Calculated properties

crystal	symmetry	system	functional	remark	result	experiment
hexagonal ordered Ta0.5Nb0.5N	P-6m2	-	r²SCAN+D3(BJ)-ATM	-	bulk modulus B_0 352 GPa	-
FeBiGaO4	Imma	-	PBE+U	-	formation energy per atom -1.70 eV/atom	-
AuBr	-	sheet, +3% uniaxial strain in its plane, at right angles to a shortest lattice vector	TPSS	-	E_vac − E_CBM 3.28 eV	-
Co3PtNiSi5	P4mm	-	PET-OMat-S (machine-learned potential)	without LO-TO splitting	highest Γ-point phonon frequency 353 cm-1	-
Sr2CuO2Br2	I4/mmm	-	r²SCAN+D3(BJ)	-	cell parameter a 3.973 Å; cell length c 17.26 Å; density 5.249 g/cm3; average nearest-neighbor distance 2.472 Å; d_min(Br–first shell) 3.072 Å; maximum distance from Br to its first-shell neighbors 3.137 Å	a = 3.991, c = 17.136 Å (diffraction)
hexagonal B4N3Sb	P-6m2	-	DFT (LDA)	-	formation energy per atom 0.95 eV/atom	-
RhPt	P4/mmm	+1.6% biaxial strain in the (110) plane	MS2	-	density of states N(E) averaged over approximately E_F ± 0.2 eV 1.627 states/eV per atom; E_strained − E_unstrained 8.210 meV/atom; mean in-plane stress σ_∥ (positive = tensile) 5.405 GPa	-
tetragonal ordered Mg0.5Hg0.5Te	P4/mmm	-	PBEsol+D3(BJ)	doubtful	Fermi velocity averaged over the Fermi surface 7.283 10⁵ m/s	-